Simulation summary

Task: estimate the HSE06 result for Ag2WO4 (silver tungsten oxide) in P31m, No. 157.
Answer: computed energy band gap 2.7 eV
As measured, Ag2WO4 (Fd-3m) has a band gap of 3.21 eV (powder, diffuse reflectance).

Task: estimate the r2SCAN+rVV10 result for K2AgPBr6 in Fm-3m, No. 225.
Answer: computed energy band gap 0.5 eV

Task: estimate the r2SCAN+rVV10 result for LiSr2CuH6 (lithium strontium copper hydride) in Fm-3m, No. 225.
Answer: computed energy band gap 0.5 eV

Task: estimate the HSE06 result for pyroxene CaZnGe2O6.
Answer: computed energy band gap 4.5 eV

Task: estimate the r2SCAN+rVV10 result for K3AgBr4 (potassium silver bromide) in R3m, No. 160.
Answer: computed energy band gap 3.2 eV

Task: estimate the DD-RSH-CAM with spin-orbit coupling result for Tl2SnBr2F4 in C2/m.
Answer: computed energy band gap 5.7 eV

Q: What does r2SCAN+D4 give for ScSiTe3 in R-3, No. 148?
A: The computed energy band gap is 0.9 eV.

Task: estimate the HSE06 result for PbSnI4 (lead tin iodide) in C2/m, No. 12.
Answer: computed energy band gap 2.5 eV

Task: estimate the r²SCAN result for V3BeN (vanadium beryllium nitride) in Cmcm, No. 63.
Answer: computed energy band gap 0.0 eV

Q: What does DD-r2SCANH with spin-orbit coupling give for AgZn2GaTe4 in P-42m?
A: The computed energy band gap is 0.8 eV.

Task: estimate the evGW0 result for MgCN2 in I-42d, No. 122.
Answer: computed energy band gap 6.0 eV

Task: estimate the HSE06+D3 result for Na2ZnS2 (sodium zinc sulfide) in Ibam, No. 72.
Answer: computed energy band gap 3.8 eV

Q: What does r2SCAN+D4 give for SbPS4 in C2, No. 5?
A: The computed energy band gap is 1.7 eV.

Task: estimate the HSE06 result for Bi3IBr in C2/m.
Answer: computed energy band gap 0.9 eV

Task: estimate the HSE06 result for KCuZrSe3 (potassium copper zirconium selenide) in Cmcm, No. 63.
Answer: computed energy band gap 1.0 eV
In the lab, it shows a band gap of 0.9 eV (powder, diffuse reflectance).

Q: What does r²SCAN give for BaIr4As12 (barium iridium arsenide) in Im-3, No. 204?
A: The computed energy band gap is 0.0 eV.

Task: estimate the HSE06 result for LuAuO2 (lutetium gold oxide) in P63/mmc, No. 194.
Answer: computed energy band gap 3.5 eV

Task: estimate the DD-r2SCANH with spin-orbit coupling result for ScOI in Pmmn, No. 59.
Answer: computed energy band gap 3.9 eV

Q: What does HSE06 give for Tl2GeTeO6 in R3, No. 146?
A: The computed energy band gap is 3.9 eV.

Task: estimate the HSE06 result for Na2InAlS4 (sodium indium aluminum sulfide) in I-4, No. 82.
Answer: computed energy band gap 3.8 eV

Task: estimate the HSE06 result for Tl4ZnBr2Cl4 in Pmn21.
Answer: computed energy band gap 3.3 eV

Q: What does HSE06 give for ordered GaSe0.75S0.25 in R3m, No. 160?
A: The computed energy band gap is 1.8 eV.

Q: What does r²SCAN give for Ba3Lu2O5Te in P4/mmm, No. 123?
A: The computed energy band gap is 2.5 eV.

Q: What does r2SCAN+rVV10 give for Cd3SnSe5 (cadmium tin selenide) in C222, No. 21?
A: The computed energy band gap is 1.2 eV.